DFT results

GFN1-xTB (tight binding) gives SiGe2C5 (space group No. 121) a G_Hill of 153.3 GPa, a Young's modulus (Voigt–Reuss–Hill average) of 376.4 GPa and a formation energy referenced to the P-4m2 phases of Si3Ge and GeC3 of -189.8 meV per atom.
PET-OMat-S (machine-learned potential) gives K6Cl5Br (space group No. 12) a G_Hill of 8.85 GPa and a Young's modulus (Voigt–Reuss–Hill average) of 22.30 GPa.
PET-MAD-S 1.6 (machine-learned potential) gives InGa3Al2P2As4 (space group No. 1) a G_Hill of 39.73 GPa, a Young's modulus (Voigt–Reuss–Hill average) of 99.63 GPa, a highest Γ-point phonon frequency of the simulation cell of 404.6 1/cm and a formation energy referenced to the Cm phases of In2AlPAs2 and Ga2AlPAs2 of 6.710 meV per atom.
PET-OMat-S (machine-learned potential) predicts that Zr4CrN5 (space group No. 71) has a G_Hill of 125.7 GPa, a Young's modulus (Voigt–Reuss–Hill average) of 319.5 GPa, a ν_VRH of 0.271, a vL (polycrystal) of 7.568 km s⁻¹, an aggregate shear-wave velocity VS of 4.244 km s⁻¹ and a Debye temperature from elastic constants of 621.5 K.
MACE-MPA-0 (machine-learned potential) predicts that Sn3Ge4C3 (space group Cm) has a G_Hill of 32.44 GPa, a Young's modulus (Voigt–Reuss–Hill average) of 87.72 GPa, a highest Γ-point phonon frequency of the simulation cell of 498.0 1/cm, a ν_VRH of 0.352, a theoretical Vickers hardness (Hv, empirical model) of 4.898 GPa and a vL (polycrystal) of 4.827 km s⁻¹.
MEAM (force field) predicts that MnCo3 (space group No. 47) has a G_Hill of 72.57 GPa, a Young's modulus (Voigt–Reuss–Hill average) of 192.8 GPa, a ν_VRH of 0.328, a vL (polycrystal) of 5.749 km s⁻¹, an aggregate shear-wave velocity VS of 2.907 km s⁻¹ and a Debye temperature from elastic constants of 433.6 K.
MACE-MPA-0+D3(BJ) (machine-learned potential) predicts that Ga4TeSSe2 (space group P3m1) has a G_Hill of 18.13 GPa, a Young's modulus (Voigt–Reuss–Hill average) of 45.69 GPa, a highest Γ-point phonon frequency of the simulation cell of 297.3 1/cm, a formation energy referenced to the P-6m2 phases of Ga2TeSe and Ga2SSe of 19.35 meV per atom and a ν_VRH of 0.260.
MACE-MPA-0 (machine-learned potential) predicts that Cu6In3AlGa2O12 (space group P-31m) has a G_Hill of 44.01 GPa, a Young's modulus (Voigt–Reuss–Hill average) of 118.6 GPa, a highest Γ-point phonon frequency of the simulation cell of 672.5 1/cm and a formation energy referenced to the P-3m1 phases of Cu2InGaO4 and Cu2InAlO4 of 0.682 meV per atom.
DFT-PBEsol gives GeSnO4 (space group No. 47) a G_Hill of 98.20 GPa and a Young's modulus (Voigt–Reuss–Hill average) of 253.8 GPa.
SevenNet-0 (machine-learned potential) predicts that CoCuSi4 (space group R-3m) (remark: doubtful: it relaxed to a cell whose proportions differ from the given one's by over 8%) has a G_Hill of 21.50 GPa, a Young's modulus (Voigt–Reuss–Hill average) of 61.34 GPa, a stiffness matrix element C11 of 171.8 GPa, a stiffness matrix element C12 of 122.1 GPa, a stiffness matrix element C13 of 120.3 GPa and a stiffness matrix element C33 of 179.1 GPa.
PET-OMat-S (machine-learned potential) gives Cd6Te5Se (space group No. 8) a G_Hill of 13.16 GPa, a Young's modulus (Voigt–Reuss–Hill average) of 35.18 GPa and a highest Γ-point phonon frequency of the simulation cell of 162.0 1/cm.
SevenNet-0 (machine-learned potential) predicts that GdYN2 (space group No. 123) has a G_Hill of 84.60 GPa, a Young's modulus (Voigt–Reuss–Hill average) of 213.2 GPa, a stiffness matrix element C11 of 259.2 GPa, a stiffness matrix element C12 of 90.04 GPa, a stiffness matrix element C13 of 91.50 GPa and a stiffness matrix element C33 of 266.7 GPa.
PET-OMat-S (machine-learned potential) gives Fe3NiB2 (space group No. 42) a G_Hill of 112.5 GPa, a Young's modulus (Voigt–Reuss–Hill average) of 288.7 GPa, a ν_VRH of 0.282, a vL (polycrystal) of 6.976 km s⁻¹, an aggregate shear-wave velocity VS of 3.842 km s⁻¹ and a Debye temperature from elastic constants of 613.0 K.
PET-OMat-S+D3(BJ) (machine-learned potential) predicts that InGaAlSbAs2 (space group No. 6) has a G_Hill of 29.33 GPa, a Young's modulus (Voigt–Reuss–Hill average) of 75.10 GPa, a highest Γ-point phonon frequency of the simulation cell of 341.2 1/cm, a formation energy referenced to the Pm phases of InGaAlAs3 and InGaAlSb3 of 24.73 meV per atom, a ν_VRH of 0.280 and a theoretical Vickers hardness (Hv, empirical model) of 4.428 GPa.
MACE-MPA-0 (machine-learned potential) predicts that Sr2RuPbO6 (space group C2/m) has a G_Hill of 52.83 GPa, a Young's modulus (Voigt–Reuss–Hill average) of 136.5 GPa, a highest Γ-point phonon frequency of the simulation cell of 547.2 1/cm and a formation energy referenced to the Cmcm phases of SrRuO3 and SrPbO3 of 19.31 meV per atom.
DFT-PBE predicts that In3Al3As2PBi3 (space group No. 8) has a G_Hill of 23.10 GPa, a Young's modulus (Voigt–Reuss–Hill average) of 58.96 GPa, a highest Γ-point phonon frequency of the simulation cell of 379.3 1/cm, a formation energy referenced to the R3m phases of InAlAsBi and InAlPBi of -0.267 meV per atom, a ν_VRH of 0.276 and a vL (polycrystal) of 3.669 km s⁻¹.
Stillinger-Weber (force field) gives Hg4ZnSe5 (space group No. 160) a G_Hill of 19.85 GPa, a Young's modulus (Voigt–Reuss–Hill average) of 53.12 GPa, a stiffness matrix element C11 of 87.38 GPa, a stiffness matrix element C12 of 42.71 GPa, a stiffness matrix element C13 of 37.46 GPa and a stiffness matrix element C33 of 82.37 GPa.
rigid-ion Morse (force field) predicts that Mg3ZnSiGeO8 (space group No. 156) has a G_Hill of 30.10 GPa, a Young's modulus (Voigt–Reuss–Hill average) of 82.53 GPa, a highest Γ-point phonon frequency of the simulation cell of 885.7 1/cm, a formation energy referenced to the P-3m1 phases of Mg3ZnSi2O8 and Mg3ZnGe2O8 of 0.173 meV per atom, a ν_VRH of 0.371 and a vL (polycrystal) of 6.093 km s⁻¹.
DFT-PBEsol predicts that Cs2MgCdBr6 (space group No. 164) has a G_Hill of 3.86 GPa, a Young's modulus (Voigt–Reuss–Hill average) of 10.62 GPa, a highest Γ-point phonon frequency of the simulation cell of 264.4 1/cm, a formation energy referenced to the P63/mmc phases of CsCdBr3 and CsMgBr3 of 1.431 meV per atom and a ν_VRH of 0.376.
PET-OMat-S (machine-learned potential) predicts that Mg4PdZn (space group No. 12) has a G_Hill of 25.25 GPa and a Young's modulus (Voigt–Reuss–Hill average) of 64.81 GPa.
rVV10 predicts that tellurium (Te) (space group No. 5) has a G_Hill of 16.23 GPa, a Young's modulus (Voigt–Reuss–Hill average) of 40.81 GPa and a ν_VRH of 0.258. In experiments on Te (P3121), the Young's modulus is 41 GPa. In experiments on Te (hexagonal, P3121), the Poisson's ratio is 0.33. In experiments on Te (trigonal, P3121), the shear modulus is 15.5 GPa (polycrystal, 293 K).
MACE-MPA-0+D3(BJ) (machine-learned potential) gives NaAgCO3 (space group No. 194) a G_Hill of 13.52 GPa, a Young's modulus (Voigt–Reuss–Hill average) of 37.26 GPa, a stiffness matrix element C11 of 126.2 GPa, a stiffness matrix element C12 of 73.58 GPa, a stiffness matrix element C13 of 26.18 GPa and a stiffness matrix element C33 of 44.13 GPa.
PET-MAD-S 1.6+D3(BJ) (machine-learned potential) predicts that Bi2Sb2Se3S3 (space group Cm) has a G_Hill of 22.26 GPa, a Young's modulus (Voigt–Reuss–Hill average) of 55.88 GPa and a highest Γ-point phonon frequency of the simulation cell of 249.4 1/cm.
PET-OMat-S (machine-learned potential) gives TaSiC2 (space group No. 156) a G_Hill of 81.00 GPa, a Young's modulus (Voigt–Reuss–Hill average) of 212.6 GPa, a stiffness matrix element C11 of 336.1 GPa, a stiffness matrix element C12 of 108.3 GPa, a stiffness matrix element C13 of 103.8 GPa and a stiffness matrix element C33 of 401.2 GPa.
PET-MAD-S 1.6 (machine-learned potential) gives Ti2Nb3N5 (space group No. 187) a G_Hill of 184.5 GPa, a Young's modulus (Voigt–Reuss–Hill average) of 441.5 GPa, a stiffness matrix element C11 of 484.6 GPa, a stiffness matrix element C12 of 105.7 GPa, a stiffness matrix element C13 of 91.71 GPa and a stiffness matrix element C33 of 646.9 GPa.
DFT-PBE gives Pb4S2SeTe (space group No. 10) a G_Hill of 26.96 GPa, a Young's modulus (Voigt–Reuss–Hill average) of 67.88 GPa, a ν_VRH of 0.259, a vL (polycrystal) of 3.292 km s⁻¹, an aggregate shear-wave velocity VS of 1.877 km s⁻¹ and a Debye temperature from elastic constants of 200.3 K.
PET-OMat-S (machine-learned potential) predicts that Si2SnGe (space group No. 115) has a G_Hill of 40.47 GPa, a Young's modulus (Voigt–Reuss–Hill average) of 99.65 GPa, a formation energy referenced to the F-43m phases of SiSn and SiGe of 32.24 meV per atom, a ν_VRH of 0.231, a vL (polycrystal) of 5.293 km s⁻¹ and an aggregate shear-wave velocity VS of 3.129 km s⁻¹.
MACE-MPA-0 (machine-learned potential) predicts that Si5Ge3 (space group No. 215) has a G_Hill of 44.24 GPa, a Young's modulus (Voigt–Reuss–Hill average) of 111.5 GPa, a mixing enthalpy (reference states: Ge and Si, both in space group Fd-3m) of 19.78 meV per atom, a ν_VRH of 0.260, a theoretical Vickers hardness (Hv, empirical model) of 6.681 GPa and a vL (polycrystal) of 6.259 km s⁻¹.
DFT-PBE gives In4AsP3 (space group No. 215) a G_Hill of 29.59 GPa, a Young's modulus (Voigt–Reuss–Hill average) of 75.63 GPa, a stiffness matrix element C11 of 83.02 GPa, a stiffness matrix element C12 of 43.70 GPa, a stiffness matrix element C44 of 38.91 GPa and a ν_VRH of 0.278.
PET-MAD-S 1.6 (machine-learned potential) gives Th2SiGe (space group No. 26) a G_Hill of 46.29 GPa, a Young's modulus (Voigt–Reuss–Hill average) of 119.1 GPa, a ν_VRH of 0.286, a vL (polycrystal) of 3.993 km s⁻¹, an aggregate shear-wave velocity VS of 2.185 km s⁻¹ and a Debye temperature from elastic constants of 250.8 K.
MACE-MPA-0 (machine-learned potential) gives bct elemental silicon (space group No. 139) a G_Hill of 32.84 GPa, a Young's modulus (Voigt–Reuss–Hill average) of 86.49 GPa, a stiffness matrix element C11 of 112.4 GPa, a stiffness matrix element C12 of 56.38 GPa, a stiffness matrix element C13 of 52.82 GPa and a stiffness matrix element C33 of 169.1 GPa. Experiment gives Si (Fd-3m) a shear modulus of 68.1 GPa (Voigt average of single-crystal constants) and a Young's modulus of 160 GPa (roughly).
SevenNet-0 (machine-learned potential) gives CdZn5O6 (space group No. 156) a G_Hill of 32.79 GPa, a Young's modulus (Voigt–Reuss–Hill average) of 90.40 GPa, a stiffness matrix element C11 of 166.6 GPa, a stiffness matrix element C12 of 102.4 GPa, a stiffness matrix element C13 of 93.62 GPa and a stiffness matrix element C33 of 204.4 GPa.